Simulation summary

TASK run on ordered Cd0.8Zn0.2O [I-4] finished: theoretical excess of the least direct gap over the band gap in TASK = 0.00 eV
r2SCAN+rVV10 run on Mn5Ge3 [P6_3/mcm] finished: shear modulus = 63 GPa, Young's modulus = 160 GPa
DFT (r2SCAN) run on ordered Hf0.25Zr0.75O2 [I-42m] finished: bulk modulus = 190 GPa
Boltzmann equation in r2SCAN run on Al2Ge2O7 [C2/c] finished: share of the lattice thermal conductivity that is tunnelling between modes at 300 K by the Boltzmann equation in r2SCAN = 4.60 %, ratio of the best direction's lattice thermal conductivity to the worst's at 300 K by the Boltzmann equation in r2SCAN = 1.07, lattice thermal conductivity in its worst direction at 300 K by the Boltzmann equation in r2SCAN = 11.63 W/(m K), mean width of the phonons, as a share of their frequency, in r2SCAN at 300 K = 1.3 %, mean lattice thermal conductivity at 300 K by the Boltzmann equation in r2SCAN = 12.09 W/(m K)
r2SCANh run on InCl2 [Pnna] finished: net magnetic moment = 0.00 μB per atom
r2SCAN+rVV10 run on Sc2Mg2Zn [I4/mmm] finished: formation energy = -0.17 eV per atom
DFT (r2SCAN) run on KYTe2 [R-3m] finished: lattice thermal conductivity along a at 300 K by the Boltzmann equation in r2SCAN = 3.82 W/(m K), lattice thermal conductivity along b at 300 K by the Boltzmann equation in r2SCAN = 3.82 W/(m K), lattice thermal conductivity along c at 300 K by the Boltzmann equation in r2SCAN = 2.04 W/(m K), free path beyond which half of the heat is carried at 300 K by the Boltzmann equation in r2SCAN = 17.7 nm, mean lattice thermal conductivity with one isotope of each element at 300 K by the Boltzmann equation in r2SCAN = 3.29 W/(m K), share of the heat-carrying phonons' scattering that is by four-phonon collisions at 300 K by the Boltzmann equation in r2SCAN = 12.5 %
DFT (r2SCAN) run on Ag2CdGeS4 [Pna2_1] finished: volume = 23.1 Å³ per atom
hybrid DFT (HSE06) run on ordered In0.5GaAl0.5O3 [C2/c] finished: theoretical band gap = 3.88 eV
DFT (r2SCAN) run on SrBi3O6 [R-3] finished: largest atomic moment = 0.26 μB, magnetisation = 0.07 T, size of the spin polarisation at Fermi level = 75 %, lead of parallel spins over the best other order = 5 meV per magnetic atom
r2SCAN+rVV10 run on AgCuHgGeTe4 [I-4], temperature: 150 finished: share of the heat-carrying phonons' scattering that is by four-phonon collisions at 150 K by the Boltzmann equation in r2SCAN = 15.7 %, free path beyond which half of the heat is carried at 150 K by the Boltzmann equation in r2SCAN = 181.9 nm
r2SCAN+rVV10 run on (001)-oriented Li2ZnSnSe4 surface [I-42m] (remark: may be polar) finished: surface energy = 1.09 J/m²
DFT (r2SCAN) run on La9In3C2 [P-3m1] finished: density = 6.38 g/cm³, energy above competing phases = -21 meV/atom, cohesive energy = 4.61 eV/atom, states at Fermi level = 0.53 per eV per atom
Boltzmann equation in r2SCAN+rVV10, with Cu's mass set to 160 run on CuAlSnS4 [Imma], temperature: 300, mass of: Cu, mass: 160.0 finished: share of the lattice thermal conductivity that is tunnelling between modes at 300 K by the Boltzmann equation in r2SCAN, with one element's mass changed = 5.11 %, share of the heat-carrying phonons' scattering that is by four-phonon collisions at 300 K by the Boltzmann equation in r2SCAN, with one element's mass changed = 8.6 %, free path beyond which half of the heat is carried at 300 K by the Boltzmann equation in r2SCAN, with one element's mass changed = 82.8 nm, lattice thermal conductivity along a at 300 K by the Boltzmann equation in r2SCAN, with one element's mass changed = 4.56 W/(m K), lattice thermal conductivity along b at 300 K by the Boltzmann equation in r2SCAN, with one element's mass changed = 4.94 W/(m K), lattice thermal conductivity along c at 300 K by the Boltzmann equation in r2SCAN, with one element's mass changed = 4.66 W/(m K)
DFT (r2SCAN) run on Mg2CdWO6 [R3] finished: static dielectric constant = 16.3
a model fitted to full electron-phonon transport (PBEsol, on bands fitted to HSE06's) run on 1T-zirconium(IV) sulfide [P-3m1] finished: best power factor with electrons, as a mean over directions, by a model fitted to full matrix elements = 9.5 μW/(cm K²)
hybrid DFT (HSE06) run on AgAlP2Se6 [C2] finished: theoretical least direct gap = 2.29 eV
DFT (r2SCAN) run on Mn4Ta2O9 [P-3c1] finished: volume = 11.6 Å³ per atom
G0W0@r2SCAN run on KScW2O8 [P-3m1] finished: theoretical excess of the least direct gap over the band gap by G0W0, before the exciton = 0.02 eV
hybrid DFT (HSE06) run on Bi2GeO5 [Cmc21] finished: lattice thermal conductivity in its best direction at 300 K by the Boltzmann equation in HSE06 = 1.69 W/(m K)
DFT (r2SCAN) run on (153)-oriented Ba6Ag2Zn surface [Fmmm] finished: work function = 2.37 eV
r2SCAN+rVV10 run on RbCu2TaTe4 [Ama2] finished: bulk modulus = 24 GPa
r2SCAN with the coupling to phonons run on YAlC [Cmcm] finished: Sommerfeld coefficient γ in r2SCAN, with any correction for spin-orbit coupling = 1.01 mJ/(mol K²)
r2SCAN+rVV10 run on Mg2In2SeS4 [P-3m1] finished: lattice thermal conductivity along a at 300 K by the Boltzmann equation in r2SCAN = 9.03 W/(m K), lattice thermal conductivity along b at 300 K by the Boltzmann equation in r2SCAN = 9.03 W/(m K), lattice thermal conductivity along c at 300 K by the Boltzmann equation in r2SCAN = 1.59 W/(m K), free path beyond which half of the heat is carried at 300 K by the Boltzmann equation in r2SCAN = 42.7 nm, mean lattice thermal conductivity with one isotope of each element at 300 K by the Boltzmann equation in r2SCAN = 6.62 W/(m K), share of the heat-carrying phonons' scattering that is by four-phonon collisions at 300 K by the Boltzmann equation in r2SCAN = 10.3 %
r2SCAN+U run on Mg2VO3 [P-3m1] finished: formation energy = -2.74 eV per atom
r2SCAN+rVV10 run on SrZnBi2 [I4/mmm] finished: ratio of the second-greatest to the greatest of the three principal plasma energies = 1, share of sunlight that a flat surface absorbs = 48 %, transmittance of daylight through a film 10 nm thick = 29.7 %
hybrid DFT (HSE06) run on Bi6FeNb3O18 [P1] finished: theoretical band gap = 3.64 eV
DFT (r2SCAN) run on (20-21)-oriented Zr3N surface [P6_322] finished: surface energy = 2.08 J/m²
r2SCAN+rVV10 run on scandium monotelluride (ScTe) [Fm-3m] finished: volume = 25.2 Å³ per atom [measured: ScTe (P63/mmc): volume = 24.71 Å³/atom (293 K, diffraction)]
Meep, on r2SCAN+rVV10 run on In4Te [I4/m] finished: wire-grid extinction ratio at 193 nm = 3.4 dB, wire-grid transmittance at 193 nm = 27 %
DFT (r2SCAN) run on Ba3Sr4O7 [Immm] finished: lattice thermal conductivity along a at 300 K by the Boltzmann equation in r2SCAN = 2.54 W/(m K), lattice thermal conductivity along b at 300 K by the Boltzmann equation in r2SCAN = 2.14 W/(m K), lattice thermal conductivity along c at 300 K by the Boltzmann equation in r2SCAN = 1.96 W/(m K), free path beyond which half of the heat is carried at 300 K by the Boltzmann equation in r2SCAN = 10.5 nm, mean lattice thermal conductivity with one isotope of each element at 300 K by the Boltzmann equation in r2SCAN = 2.22 W/(m K), share of the heat-carrying phonons' scattering that is by four-phonon collisions at 300 K by the Boltzmann equation in r2SCAN = 16.3 %
hybrid DFT (HSE06) run on BeGeAsP [Cc] finished: net magnetic moment = 0.00 μB per atom